Simulation summary

## CoLi6MnN4 (space group I222), +1.5% isotropic strain within the (001) plane
PBEsol results
remark: doubtful
electronic DOS in a window of about ±0.4 eV centered on the Fermi energy: 0.410 states/eV per atom
elastic strain energy: 3.563 meV atom⁻¹
mean biaxial stress (tension positive): 4.702 GPa

## fcc Pd, +2% isotropic strain within the (001) plane
PBE results
cell volume per atom: 15.6 Å^3/atom
measured: unstrained Pd (Fm-3m): volume = 14.71 Å³/atom (diffraction)

## alpha-Co (space group P6_3/mmc)
AM05 results
bulk modulus B: 245 GPa
measured: bulk modulus = 190.1 GPa (hexagonal, single crystal, from elastic constants)

## Sr2CuCl4I2 (space group I4/mmm), at 3 GPa
r2SCAN results
remark: doubtful
cell volume per atom: 29.1 Å^3/atom

## Cu2O10Se2Tl (space group C2/m), -1.5% isotropic strain within the (001) plane
LDA results
remark: doubtful
elastic strain energy: 0.931 meV atom⁻¹
mean biaxial stress (tension positive): -0.738 GPa

## B1 MgTe, +0.5% isotropic strain within the (001) plane
r2SCAN results
calculated electronic band gap: 0.96 eV
measured: unstrained MgTe (F-43m): band gap = 3.67 eV (2 K)

## AsHgIZn (space group P3m1), in the CdZnAsI lattice
PBE+D3(BJ) results
mean NN distance: 2.610 Å
average Hg-site bond length (first coordination sphere): 2.529 Å

## MoSeTe, nanosheet
PBEsol results
remark: doubtful
electron affinity: 3.45 eV

## AuAg2CuIn12 (space group Pmm2), +0.8% biaxial strain in the (100) plane
PBEsol results
cell volume per atom: 24.0 Å^3/atom

## fcc Ir
AM05 results
electronic DOS in a window of about ±0.2 eV centered on the Fermi energy: 0.857 states/eV per atom
⟨v_F⟩: 8.319 10⁵ m/s

## GeMgN2 (space group P3m1), +3% [0001] uniaxial strain
MACE-MPA-0 (machine-learned potential) results
cell volume per atom: 12.7 Å^3/atom

## CsCl-type AlIr
LAK results
remark: doubtful
electronic DOS in a window of about ±0.2 eV centered on the Fermi energy: 0.219 states/eV per atom

## AgCCd2Cl (space group Imma), Cm atomic arrangement
optB88-vdW results
remark: doubtful: it includes the strain energy of another functional's geometry
relative energy E_rel (reference: P4mm ordering): -6.364 meV atom⁻¹

## Si5C4Ge (space group I-4), +0.5% biaxial strain in the (001) plane
vdW-DF-cx results
calculated smallest direct gap: 1.096 eV

## InAl2As2Sb (space group Imm2), -0.8% uniaxial strain along [010]
LDA results
cell volume per atom: 25.7 Å^3/atom

## IMgNZn (space group R3m)
PBE results
unit-cell parameter a: 3.520 Å
c-axis lattice parameter: 19.67 Å
ρ: 5.445 g/cm³
mean NN distance: 2.409 Å